Computed values

Hf2ZrCN2 (I4mm), (110) slab, 9.1 Å thick film | r2SCAN | workfunction 2.37 eV
fcc Ag, (001) slab, 10.1 Å thick film | r2SCAN | workfunction 4.14 eV [measured: work function 4.64 eV (fcc, single crystal, (001) face)]
NbSSe (R3m), sheet, 2-layer-thick film | PBE+D3(BJ) (remark: doubtful) | workfunction 5.85 eV
fcc Pt, (110) slab, 4.2 Å thick film | LDA | workfunction 5.73 eV [measured: work function 5.5 eV (single crystal, (110) face)]
ordered FeS0.5Se0.5 (P4mm), sheet, 2-layer-thick film | LDA (remark: doubtful) | workfunction 4.55 eV
NbReSi (P-62m), (10-10) slab, 17.9 Å thick film | PBEsol | workfunction 4.53 eV
VMoPt4 (C2/m), (100) slab, 4.2 Å thick film | PBE | workfunction 5.53 eV
Sr2CuO4 (I4/mmm), (001) slab, 6.1 Å thick film | r2SCAN (remark: doubtful) | workfunction 3.83 eV
Li2AuGa (F-43m), (110) slab, 6.5 Å thick film | LDA | workfunction 3.98 eV
δ′-NbN (P63/mmc), (10-10) slab, 5.2 Å thick film | BLYP | workfunction 2.68 eV [measured: NbN (phase not stated): work function 3.92 eV]
AuCu3-type MgPd3, (111) slab, 9.0 Å thick film | PBEsol | workfunction 4.63 eV
TiGeSi (F222), (110) slab, 4.2 Å thick film | PBEsol | workfunction 3.83 eV
Ti2CN (Cmmm), (010) slab, 17.0 Å thick film | r2SCAN | workfunction 3.45 eV
NbWSi4 (C2/m), (100) surface, 8.0 Å film | PBE | workfunction 4.37 eV
face-centered cubic Au, (111) slab, 11.8 Å thick film | PBEsol | workfunction 5.30 eV [measured: work function 5.5 eV ((111) face, two-photon photoemission)]
AgCuZn2 (P4/mmm), (110) surface, 4.3 Å film | PBE+D3 | workfunction 4.33 eV
MoGeSi (I4mm), (110) slab, 9.3 Å thick film | revPBE | workfunction 4.24 eV
AuCuSn2 (P-3m1), (11-20) slab, 8.6 Å thick film | PBE | workfunction 4.43 eV
ZrTiSi4 (Pmmn), (010) surface, 7.2 Å film | PBE+rVV10L | workfunction 4.46 eV
L12 NbZn3, (111) slab, 9.1 Å thick film | PW91 | workfunction 4.18 eV
NbC (P63/mmc), (10-10) slab, 10.7 Å thick film | PBEsol | workfunction 3.60 eV [measured: NbC (Fm-3m): work function 3.8 eV]
CoNiSi4 (P4/mmm), (101) slab, 9.3 Å thick film | PBE | workfunction 5.01 eV
PdTeSe (P3m1), (11-20) slab, 5.9 Å thick film | r2SCAN | workfunction 5.14 eV
MnFe3 (Cmmm), (010) slab, 3.9 Å thick film | optB88-vdW (remark: doubtful) | workfunction 4.73 eV